- Na3OCl (space group #221), neutral O vacancy (VO), supercell of 35 atoms: HSE06@PBE (remark: doubtful) theoretical widest gap near the Fermi level 2.171 eV
- ordered Mg0.5Zn0.5O (space group #156), neutral O vacancy (VO) (next to 4 Zn), supercell of 32 atoms: HSE theoretical widest gap near the Fermi level 3.130 eV, theoretical gap between filled and empty levels 3.130 eV; vs lab value: Mg0.5Zn0.5O (alloy, P63mc): band gap 4.5 eV (film)
- rutile germanium dioxide, neutral interstitial F atom (F_i), supercell of 24 atoms: HSE06@PBE theoretical widest gap near the Fermi level 3.073 eV, theoretical gap between filled and empty levels 3.073 eV, net spin moment of the cell 1 μB, largest spin moment on one atom 0.399 μB; vs lab value: undoped GeO2 (rutile, P42/mnm): band gap 4.68 eV (10 K, optical absorption)
- ordered Ge1.5Si1.5N4 (space group #5), neutral interstitial O atom (O_i), supercell of 28 atoms: HSE06@PBE theoretical widest gap near the Fermi level 3.881 eV, theoretical gap between filled and empty levels 3.881 eV
- LiCaP (space group P31m), Mg substituting for Li, 1 in 9: mBJ theoretical widest gap near the Fermi level 1.930 eV, theoretical gap between filled and empty levels 0.000 eV
- rhombohedral iron(III) fluoride, substitutional Cl on the F site (ClF), 1/24 substitution: HSE (remark: not the ground state) theoretical widest gap near the Fermi level 3.261 eV, theoretical gap between filled and empty levels 3.261 eV, net spin moment of the cell 40 μB, largest spin moment on one atom 4.412 μB
- YSc2In2N5 (space group #12), neutral Sc-on-In antisite (ScIn), supercell of 30 atoms: r²SCAN theoretical widest gap near the Fermi level 1.738 eV, theoretical gap between filled and empty levels 1.738 eV
- MoWSe4, Cr substituting for W in a sheet, 25% Cr: r²SCAN (remark: doubtful) theoretical widest gap near the Fermi level 1.314 eV, theoretical gap between filled and empty levels 1.314 eV
- CuPt-ordered InP0.5As0.5 (space group #160), neutral In-on-P antisite (InP), supercell of 28 atoms: HSE theoretical widest gap near the Fermi level 0.532 eV, theoretical gap between filled and empty levels 0.052 eV, largest spin moment on one atom 0.002 μB
- MgZn4O5 (space group R3m), Ga substituting for Zn (site 4 of 4), 8.33% Ga: r²SCAN theoretical widest gap near the Fermi level 1.202 eV, theoretical gap between filled and empty levels 0.000 eV; vs lab value: Mg0.2Zn0.8O (wurtzite, P63mc): band gap 3.58 eV (film, 300 K, UV-Vis transmittance and reflectance)
- willemite-II silicon nitride: mBJ theoretical widest gap near the Fermi level 5.403 eV, theoretical gap between filled and empty levels 5.403 eV; vs lab value: Si3N4 (amorphous): band gap 5.0 eV (approximate value)
- ordered Ga0.5Al0.5N (space group #156), substitutional C on the N site (CN) (site 5 of 8), 12.5% C substitution: DFT-LDA theoretical widest gap near the Fermi level 0.935 eV, theoretical gap between filled and empty levels 0.000 eV
- 4H-silicon carbide, neutral C self-interstitial (C_i), supercell of 72 atoms: HSE (remark: doubtful) theoretical widest gap near the Fermi level 1.177 eV; vs lab value: undoped SiC (4H polytype, P63mc): band gap 3.26 eV
- MgCdZn4O6 (space group #1), substitutional N on the O site (NO) (site 2 of 6), 1/12 substitution: GGA-PBE (remark: doubtful: the moment doesn't fit the electron count, so bands are partly filled on this k-mesh) theoretical widest gap near the Fermi level 0.605 eV, theoretical gap between filled and empty levels 0.000 eV
- ordered Sn0.25Si0.75O2 (space group #47), substitutional Sb on the Si site (SbSi) (site 1 of 3), 1/9 substitution: DFT-LDA theoretical widest gap near the Fermi level 1.810 eV, theoretical gap between filled and empty levels 0.000 eV
- alpha-Ga2O3 (space group R-3c), neutral Ga vacancy, 40-atom cell: PBE+D3 theoretical widest gap near the Fermi level 2.432 eV, theoretical gap between filled and empty levels 0.000 eV; vs lab value: undoped Ga2O3 (α, corundum, R-3c): band gap 5.1 eV
- Sn2GeSiO8 (space group C2/m), In substituting for Sn, 1 in 6: DFT-LDA theoretical widest gap near the Fermi level 1.764 eV, theoretical gap between filled and empty levels 0.000 eV
- wurtzite boron phosphide: HSE06@PBE theoretical widest gap near the Fermi level 1.756 eV, theoretical gap between filled and empty levels 1.756 eV; vs lab value: BP (F-43m): band gap 2.0 eV (298 K)
- GeAsSe, atomically thin sheet: r²SCAN+rVV10 theoretical widest gap near the Fermi level 2.231 eV, theoretical gap between filled and empty levels 2.231 eV
- TiSnS3Se (space group #156), neutral S vacancy (VS) (site 1 of 3), (0001)-oriented, in-plane biaxial strain of +1.6%, supercell size 24 atoms: PBE+D3(BJ) (remark: doubtful: the cells may differ in a second way, such as a distortion that only some of them made, so their differences needn't come from the stated change) theoretical widest gap near the Fermi level 0.267 eV, theoretical gap between filled and empty levels 0.267 eV
- Rb2Zr3OF12 (space group #166), substitutional Tl on the Rb site (TlRb) (site 3 of 3), 1/4 substitution: PBE0@PBE theoretical widest gap near the Fermi level 7.891 eV, theoretical gap between filled and empty levels 7.891 eV
- Hf3S4Se2, substitutional Br on the S site (BrS) (site 3 of 4) in a sheet, 1/12 substitution: HSE03 theoretical widest gap near the Fermi level 1.329 eV, theoretical gap between filled and empty levels 0.000 eV, largest spin moment on one atom 0.118 μB
- Zn16Ga2Se3S6Te9 (space group #8), well-separated dopants: HSE theoretical widest gap near the Fermi level 1.303 eV, theoretical gap between filled and empty levels 1.303 eV
- gallium germanium telluride, atomically thin sheet: r²SCAN theoretical widest gap near the Fermi level 1.316 eV, theoretical gap between filled and empty levels 1.316 eV